Simulation summary

- FeCo2 (space group P-6m2): rev-vdW-DF2 electronic density of states near the Fermi level (within about 0.2 eV) 1.576 states/eV per atom, spin polarization around the Fermi energy 16.26 %, largest local magnetic moment (spin contribution) 1.567 μ_B
- Sb2Th (space group P4/nmm), (100) slab, thickness t = 6.5 Å: rev-vdW-DF2 electronic density of states near the Fermi level (within about 0.2 eV) 0.868 states/eV per atom
- 4H-Ag, (0001) slab, thickness t = 16.7 Å: RPBE electronic density of states near the Fermi level (within about 0.2 eV) 0.296 states/eV per atom
- NbNiSi (space group P4_2/mmc), (101) slab, thickness t = 9.9 Å: AM05 electronic density of states near the Fermi level (within about 0.2 eV) 0.941 states/eV per atom
- Ge3SiTi2 (space group C2), (100) slab, thickness t = 4.3 Å: r2SCAN electronic density of states near the Fermi level (within about 0.2 eV) 0.712 states/eV per atom
- AlGeLa (space group I4_1md), (110) slab, thickness t = 7.7 Å: LDA electronic density of states near the Fermi level (within about 0.2 eV) 0.514 states/eV per atom
- As2Co2Th (space group P4/nmm): PBEsol electronic density of states near the Fermi level (within about 0.2 eV) 0.415 states/eV per atom, spin polarization around the Fermi energy 6.01 %, largest local magnetic moment (spin contribution) 0.728 μ_B
- C2TaTi (space group R-3m): r2SCAN electronic density of states near the Fermi level (within about 0.2 eV) 0.266 states/eV per atom
- Mg3Sc, film with its surfaces parallel to the (111) planes, thickness ≈ 8 Å, Pd substituted for the outermost Mg: PBEsol electronic density of states near the Fermi level (within about 0.2 eV) 0.823 states/eV per atom
- GeSiW (space group I4mm), (110) slab, thickness t = 9.3 Å: PBE electronic density of states near the Fermi level (within about 0.2 eV) 0.619 states/eV per atom
- CHfN2Zr2 (space group I4mm): LDA electronic density of states near the Fermi level (within about 0.2 eV) 0.263 states/eV per atom
- TaV (space group Cmmm), (100) slab, thickness t = 9.6 Å: PBE electronic density of states near the Fermi level (within about 0.2 eV) 1.107 states/eV per atom
- N2TaW (space group P-6m2), (11-20) slab, thickness t = 8.7 Å: vdW-DF-cx electronic density of states near the Fermi level (within about 0.2 eV) 0.347 states/eV per atom
- OsPtO4 (space group Cmmm), (010) surface, 12.9 Å film: AM05 electronic density of states near the Fermi level (within about 0.2 eV) 0.752 states/eV per atom
- AlTi (space group P4/nmm), (100) slab, thickness t = 8.4 Å: PBEsol electronic density of states near the Fermi level (within about 0.2 eV) 0.992 states/eV per atom
- fluorite-type PtSn2, (111) slab, thickness t = 14.9 Å: PBE electronic density of states near the Fermi level (within about 0.2 eV) 0.455 states/eV per atom
- AsLiMn (space group P4/nmm): PBE (remark: not the ground state) electronic density of states near the Fermi level (within about 0.2 eV) 0.626 states/eV per atom, spin polarization around the Fermi energy -26.01 %, largest local magnetic moment (spin contribution) 1.730 μ_B [experiment: AsLiMn (tetragonal, antiferromagnetic, P4/nmm): ordered moment = 3.72 μB (for Mn, 1.6 K, neutron powder diffraction)]
- CTa (space group P6_3/mmc): PBE electronic density of states near the Fermi level (within about 0.2 eV) 0.430 states/eV per atom, average band velocity magnitude at EF 6.241 10⁵ m/s
- AlLuMgY (space group F-43m), (110) slab, thickness t = 7.6 Å: PBEsol electronic density of states near the Fermi level (within about 0.2 eV) 0.732 states/eV per atom
- CoAgSn2 (space group Pmn21): r2SCAN electronic density of states near the Fermi level (within about 0.2 eV) 0.536 states/eV per atom
- CdI2-type Te2Ti, nanosheet, number of layers: 1: vdW-DF-C09 electronic density of states near the Fermi level (within about 0.2 eV) 0.479 states/eV per atom
- FeB-type NiY (space group Pnma), (010) slab, thickness t = 4.1 Å: PBE (remark: doubtful) electronic density of states near the Fermi level (within about 0.2 eV) 0.465 states/eV per atom
- Mn2Sb (space group P4/nmm), (100) surface, 3.9 Å film: PBEsol (remark: not the ground state) electronic density of states near the Fermi level (within about 0.2 eV) 0.935 states/eV per atom, spin polarization around the Fermi energy -34.24 %, largest local magnetic moment (spin contribution) 3.268 μ_B
- PtSi2Ti (space group Pmn2_1): PBE electronic density of states near the Fermi level (within about 0.2 eV) 0.423 states/eV per atom
- HfN2TiZr2 (space group Amm2): optB88-vdW electronic density of states near the Fermi level (within about 0.2 eV) 0.513 states/eV per atom
- rutile CrO2, (100) slab, thickness t = 11.0 Å: PBEsol electronic density of states near the Fermi level (within about 0.2 eV) 0.341 states/eV per atom, spin polarization around the Fermi energy 99.99 %, largest local magnetic moment (spin contribution) 1.723 μ_B
- PdPtSi (space group F-43m), (110) slab, thickness t = 4.1 Å: PBEsol electronic density of states near the Fermi level (within about 0.2 eV) 0.428 states/eV per atom
- Ti2CN (space group R-3m): vdW-DF electronic density of states near the Fermi level (within about 0.2 eV) 0.343 states/eV per atom, average band velocity magnitude at EF 5.827 10⁵ m/s
- Si2TiZr (space group Pmc2_1): LDA electronic density of states near the Fermi level (within about 0.2 eV) 0.296 states/eV per atom
- AuCuSb2 (space group P-3m1), (10-10) slab, thickness t = 11.1 Å: PBEsol (remark: doubtful) electronic density of states near the Fermi level (within about 0.2 eV) 0.326 states/eV per atom
- Ni4Pt (space group C2/m), (100) slab, thickness t = 10.8 Å: PBEsol electronic density of states near the Fermi level (within about 0.2 eV) 1.676 states/eV per atom, spin polarization around the Fermi energy -70.75 %, largest local magnetic moment (spin contribution) 0.754 μ_B
- W (space group Im-3m), (110) slab, thickness t = 4.5 Å: WC electronic density of states near the Fermi level (within about 0.2 eV) 1.014 states/eV per atom